## hexagonal La3Co2NiSn3 [P-62m, no. 189]
GGA-PBEsol results
computed band gap: 0.0 eV

## cubic antiperovskite Ca3GeO [Pm-3m], at 1 GPa
HSE results
computed band gap: 0.5 eV
experiment: Ca3GeO (Imma): optical gap 0.8 eV (from a Tauc plot for a direct gap, at room temperature, by diffuse reflectance, on a pressed powder)